According to HSE06 hybrid DFT, the (010) ordered Hf1.5Zr0.5CN surface (space group C2/m) (slab thickness = 4.9 Å) has a calculated band-gap energy of 0.00 eV.
According to SCAN+rVV10, RuTlF6 (space group R-3m) has a calculated band-gap energy of 1.92 eV.
At the DFT (PBEsol) level, the (101) tetragonal AgTaO3 surface (slab thickness = 4.8 Å) (remark: doubtful: the cells may differ in a second way, such as a distortion that only some of them made, so their differences needn't come from the stated change) shows a calculated band-gap energy of 2.08 eV.
According to HSE06 hybrid DFT, the (11-20) surface of RaO (space group P63/mmc) (3.9 Å film) has a calculated band-gap energy of 1.90 eV.
According to HSE06 hybrid DFT, PuRu2Si2 (space group I4/mmm) has a calculated band-gap energy of 0.00 eV.
At the HSE03 level, Mg5Pd6Sn (space group P2/m) shows a calculated band-gap energy of 0.00 eV.
According to GLLB-SC, ordered Ba0.25Sr0.75Se0.75Te0.25 (space group Pmmm) has a calculated band-gap energy of 3.84 eV.
According to HSE06 hybrid DFT, the (11-20) ordered Cs0.5Rb0.5ZnP surface (space group P-3m1) (slab thickness = 4.1 Å) has a calculated band-gap energy of 1.79 eV.
According to r2SCAN meta-GGA, the (001) Zr2BN surface (space group Cmcm) (slab thickness = 8.0 Å) has a calculated band-gap energy of 0.00 eV.
At the HSE06 hybrid DFT level, Ti2NiAl3 (space group P63/mmc) shows a calculated band-gap energy of 0.00 eV.
According to DD-r²SCANH, Ca6SiGeN6 (space group R3) has a calculated band-gap energy of 1.46 eV.
At the HSE06 hybrid DFT level, the (010) SrZnO2 surface (space group Pnma) (slab thickness = 5.0 Å) shows a calculated band-gap energy of 2.50 eV. When SrZnO2 (Pnma) is measured, the band gap is 3.95 eV (nanostructure, optical absorption edge).
According to WC, BiInS3 (space group Pnma) has a calculated band-gap energy of 1.50 eV. When BiInS3 (Pnma) is measured, the band gap is 1.3 eV (film, 500 nm, optical absorption).
According to HSE06 hybrid DFT, Zr4Pd2Bi5Sb (space group Fmm2) has a calculated band-gap energy of 0.00 eV.
According to HSE06 hybrid DFT, the (100) SrScIn surface (space group P4/nmm) (slab thickness = 4.9 Å) has a calculated band-gap energy of 0.18 eV.
At the r2SCAN meta-GGA level, the (100) SrGaN surface (space group P4/nmm) (slab thickness = 7.5 Å) shows a calculated band-gap energy of 0.00 eV.
At the DFT-LDA level, the (100) V5GaAl2 surface (space group I4/mmm) (slab thickness = 9.1 Å) shows a calculated band-gap energy of 0.00 eV.
According to rev-vdW-DF2, ordered MgGe0.5Si0.5N2 (space group Pmn21) has a calculated band-gap energy of 2.59 eV.
According to HSEsol, the (100) NaAgF2 surface (space group C2/m) (slab thickness = 13.6 Å) has a calculated band-gap energy of 3.56 eV.
According to GAM, TaPd3 (space group P63/mmc) has a calculated band-gap energy of 0.00 eV.
According to HISS, the (010) Ba2Se3 surface (space group P-1) (slab thickness = 9.8 Å) has a calculated band-gap energy of 2.91 eV.
At the HSE06+D3 level, a sheet of InAlS3 (space group Cmc21) (1 layer) shows a calculated band-gap energy of 3.36 eV.
At the HSE12s level, Zr3Ni2Si4 (space group C2/m) shows a calculated band-gap energy of 0.00 eV.
According to HSE06 hybrid DFT, Ba8Au2P (space group C2/m) has a calculated band-gap energy of 0.00 eV.
According to HISS+SOC, a (110) film of TaOsSb (about 13 Å thick (on the ordered crystal's own axes), with P for the outermost Sb) has a calculated band-gap energy of 0.00 eV.
At the r2SCAN meta-GGA level, YScCuS2Te2O14 (space group P1) shows a calculated band-gap energy of 1.44 eV.
According to HISS, CoIn (space group P6/mmm) has a calculated band-gap energy of 0.00 eV.
At the revTPSS level, Ru2Ni3Si5 (space group Cmmm) shows a calculated band-gap energy of 0.00 eV.
At the GW (G0W0 from r²SCAN) level, ordered Sn2HgSe0.5STe1.5 (space group Pm) shows a calculated band-gap energy of 0.73 eV.
At the DFT (PBEsol) level, Ta2W3 (space group P4/mmm) shows a calculated band-gap energy of 0.00 eV.
According to HSEsol, the (11-20) surface of CoPtNi3 (space group R3m) (3.9 Å film) has a calculated band-gap energy of 0.00 eV.
According to r2SCAN meta-GGA, the (11-20) surface of Hf3ZrCN2 (space group R3m) (4.8 Å film) has a calculated band-gap energy of 0.00 eV.